Calculated properties

1. barium tetratitanate [Pmmn]: DFT-r2SCAN density-of-states mass of the electrons 2.86 mₑ, density-of-states mass of the holes 8.61 mₑ, electrons' least distance to the next band, among the states near their edge 0.00 eV, electron mass in the lightest direction 1.14 mₑ, electron mass in the heaviest direction 5.61 mₑ, distance from the electrons' edge to the other spin's 0.00 eV
2. KHg(OCN)3 [Pnma]: DFT-HSE06 energy of formation -0.57 eV/atom
3. fluoborite (Mg3BO3F3): DFT-r2SCAN net moment 0.00 μB/atom
4. Ga3Dy [Pm-3m]: DFT-r2SCAN volume 18.9 Å³/atom; vs measured: volume = 19.48 Å³/atom (diffraction)